| formula | space group | method | atomic volume [Å³ per atom] | experimental value |
|---|---|---|---|---|
| Zn2SnGeS6 | R3 | rev-vdW-DF2 | 20.4 | - |
| K2NaScF6 | I4/m | r2SCAN+D3(BJ) | 14.7 | K2NaScF6 (Fm-3m): volume 15.20 Å³/atom (diffraction) |